Simulation summary

rhombohedral Al₅As₄Sb (R3m), under uniaxial strain of +1.6% in the [0001] direction; GFN1-xTB (tight binding); volume: 23 Å³ per atom
cubic Mg₂AgZn (Fm-3m), pressurized to 8 GPa; PET-OMAD-S (machine-learned potential); volume: 16 Å³ per atom
monoclinic Co₆BP (C2); DFT (PBE); computed gap between filled and empty bands at the mesh's k-points, which can be wider than the band gap (0 if under 0.1 eV): 0.00 eV
trigonal Sn₃Si₅ (P3m1); GFN1-xTB (tight binding); bulk modulus: 65 GPa
GaS, sheet; PBE+D3; lowest optical phonon at the zone centre (negative if imaginary): 68.96 cm⁻¹
21R-SiC, under uniaxial strain of -0.5% in the [0001] direction; MEAM (force field); volume: 10 Å³ per atom [lab value: unstrained SiC (P3m1): volume = 10.34 Å³/atom (diffraction)]
monoclinic ZrCl₄ (P2/c), under uniaxial strain of -1% in the [100] direction; optB88-vdW; mean electron mass: 2.59 electron masses
trigonal TiNb₃Rh₆Al₂ (P-3m1); PET-OMat-S (machine-learned potential); lowest optical phonon at the zone centre (negative if imaginary): 30.28 cm⁻¹
Cu2Sb-type Mn₂Sb; rSCAN; density of states within about 0.4 eV of the Fermi level: 0.489 states/eV per atom; largest spin moment on one atom: 4.128 μB [lab value: ordered moment = 3.87 μB (Cu2Sb type, for Mn, Mn II site)]
AsNbTe4 (Cmmm), at 0.5 GPa; DFT (PBE) (remark: doubtful); density of states within about 0.2 eV of the Fermi level: 0.440 states/eV per atom
trigonal PdNiIn₃ (P3m1), under uniaxial strain of -0.75% in the [11-20] direction; MACE-MPA-0 (machine-learned potential); energy relative to the unstrained cell: 0.320 meV/atom; uniaxial stress, positive in tension: -0.702 GPa
monoclinic Pt₄S₅Se₃ (Cm); mBJ (remark: doubtful); mean electron mass: 0.44 electron masses
orthorhombic Mg₃Hf₂O₇ (Cmc2₁), (001) biaxial strain, ε = +4.5%; DFT (PBEsol); energy relative to the unstrained cell: 33.90 meV/atom; mean in-plane stress, positive in tension: 9.533 GPa
tetragonal CdZnO₂ (P-4m2), (100) biaxial strain, ε = -1%; DFT (PBEsol); computed band gap: 0.0 eV
galena (PbS) (Fm-3m); rev-vdW-DF2; density: 7.497 g/cm³; mean distance to the nearest neighbour: 2.981 Å; lattice constant a: 5.963 Å; mean distance from the Pb site to its 3 nearest neighbours: 2.981 Å [lab value: density = 7.5 g/cm³ (cubic), a = 5.936 Å (halite, 298 K)]
Al3PAs2 (Imm2); DFT (PBEsol) (remark: doubtful); mean electron mass: 0.31 electron masses
beta-LiAl, pressurized to 2.5 GPa; DFT (PBEsol); volume: 15 Å³ per atom
Ta2WC3 (P-3m1); DFT (PBE); computed band gap: 0.0 eV
tetragonal Ca₂TeSe (P4/mmm); DFT (PBEsol); energy of formation: -1.8 eV per atom
trigonal Mo₂WO₉ (P-3m1), pressurized to 2.5 GPa; DFT (PBEsol); volume: 13 Å³ per atom
orthorhombic BiSeBr (Pnma), using the BiSBr cell parameters; HSE06@PBE; computed smallest direct gap: 2.251 eV [lab value: BiSeBr (Pnma): smallest direct gap = 1.54 eV (film, room-temperature photoluminescence peak)]
orthorhombic Ga₃AlP₂As₂ (Amm2), under uniaxial strain of +1.2% in the [010] direction; GFN1-xTB (tight binding); energy relative to the unstrained cell: 0.871 meV/atom; uniaxial stress, positive in tension: 1.035 GPa
orthorhombic CrSBr (Pmmn), pressurized to 2 GPa; HSEsol; computed band gap: 1.6 eV [lab value: CrSBr (FeOCl type, Pmmn) at ambient pressure: band gap = 1.5 eV (electronic gap, approximate)]
tetragonal Sn₃Si (P-4m2), (100) biaxial strain, ε = -1.5%; GFN1-xTB (tight binding); volume: 30 Å³ per atom